## Li2MnF4 (space group Imma)
r²SCAN+U results
highest magnetic moment on any atom: 4.21 Bohr magnetons
saturation magnetization: 0.00 T
FM stabilisation energy against the most favourable competing order: -1 meV per magnetic atom

## FeSc₂O₄(OH) (space group R3m)
r2SCAN meta-GGA results
highest magnetic moment on any atom: 3.64 Bohr magnetons
saturation magnetization: 0.00 T
FM stabilisation energy against the most favourable competing order: -299 meV per magnetic atom

## cerium uranium cobalt boride Ce₂U₄Co₉B₄ (space group P6/mmm)
r2SCAN meta-GGA results
remark: the magnetic order is undecided
highest magnetic moment on any atom: 1.42 Bohr magnetons
saturation magnetization: 0.02 T
unsigned degree of spin polarisation at EF: 12 %

## CrWOF₄ (space group P-1)
r²SCAN+U results
highest magnetic moment on any atom: 2.37 Bohr magnetons
saturation magnetization: 0.00 T
FM stabilisation energy against the most favourable competing order: -173 meV per magnetic atom

## manganese palladium rhodium telluride Mn₂PdRhTe₂ (space group P-4m2)
r2SCAN meta-GGA results
highest magnetic moment on any atom: 4.22 Bohr magnetons
saturation magnetization: 0.88 T
unsigned degree of spin polarisation at EF: 67 %
FM stabilisation energy against the most favourable competing order: 52 meV per magnetic atom

## Cu2FeCrO4 (space group P2/m)
r²SCAN+U results
remark: the magnetic order is undecided
highest magnetic moment on any atom: 3.98 Bohr magnetons
saturation magnetization: 0.26 T
FM stabilisation energy against the most favourable competing order: -19 meV per magnetic atom

## CsCu3CdF12 (space group R-3m)
r2SCAN meta-GGA results
highest magnetic moment on any atom: 1.18 Bohr magnetons
saturation magnetization: 0.00 T
FM stabilisation energy against the most favourable competing order: -112 meV per magnetic atom

## Rb9Te10 (space group P2/m)
r²SCAN+rVV10 results
remark: the magnetic order is undecided
highest magnetic moment on any atom: 0.07 Bohr magnetons
saturation magnetization: 0.01 T
unsigned degree of spin polarisation at EF: 34 %
FM stabilisation energy against the most favourable competing order: 1 meV per magnetic atom

## Li5Fe3F12 (space group P1)
r²SCAN+U results
remark: the magnetic order is undecided
highest magnetic moment on any atom: 4.08 Bohr magnetons
saturation magnetization: 0.17 T
FM stabilisation energy against the most favourable competing order: -1 meV per magnetic atom

## chromium titanium oxide CrTiO₃ (space group C2)
r²SCAN+U results
highest magnetic moment on any atom: 2.42 Bohr magnetons
saturation magnetization: 0.00 T
FM stabilisation energy against the most favourable competing order: -32.7 meV per magnetic atom

## Na3Co5O8 (space group R-3m)
r²SCAN+U results
highest magnetic moment on any atom: 2.59 Bohr magnetons
saturation magnetization: 0.00 T
FM stabilisation energy against the most favourable competing order: -88 meV per magnetic atom

## Ce2TiN3 (space group Immm)
GGA-PBE results
highest magnetic moment on any atom: 0.12 Bohr magnetons
saturation magnetization: 0.04 T
unsigned degree of spin polarisation at EF: 22 %
FM stabilisation energy against the most favourable competing order: 0.3 meV per magnetic atom

## lanthanum magnesium antimonide LaMgSb (space group P4/nmm)
r2SCAN meta-GGA results
highest magnetic moment on any atom: 0.09 Bohr magnetons
saturation magnetization: 0.06 T
unsigned degree of spin polarisation at EF: 7 %
FM stabilisation energy against the most favourable competing order: 9 meV per magnetic atom

## magnesium iron germanide MgFe₆Ge₆ (space group P6/mmm)
GGA-PBE results
highest magnetic moment on any atom: 1.62 Bohr magnetons
saturation magnetization: 0.00 T
unsigned degree of spin polarisation at EF: 0.0 %
FM stabilisation energy against the most favourable competing order: -26 meV per magnetic atom
observed: ordered moment = 1.59 μB (for Fe, powder neutron diffraction)

## silver manganese oxide Ag₂MnO₃ (space group R-3m)
r²SCAN+U results
highest magnetic moment on any atom: 2.86 Bohr magnetons
saturation magnetization: 0.42 T
unsigned degree of spin polarisation at EF: 73 %
FM stabilisation energy against the most favourable competing order: 9 meV per magnetic atom

## lanthanum gadolinium gold germanide LaGdAu₂Ge₂ (space group P3m1)
r2SCAN meta-GGA results
highest magnetic moment on any atom: 7.07 Bohr magnetons
saturation magnetization: 0.00 T
unsigned degree of spin polarisation at EF: 0.0 %
FM stabilisation energy against the most favourable competing order: -1.2 meV per magnetic atom